Benchmark for Rb2CuCl4·2H2O (P42/mnm)

### Curie temperature
| source | value | notes |
|---|---|---|
| r2SCAN+U | 1.8 K | calculated |
| lab | 1.02 K | single crystal, magnetic susceptibility |

### Volume
| source | value | notes |
|---|---|---|
| r²SCAN | 17.92 Å³/atom | calculated |
| r2SCAN+rVV10 | 17.24 Å³/atom | calculated |
| r2SCAN+U | 17.89 Å³/atom | calculated |
| lab | 17.81 Å³/atom | diffraction |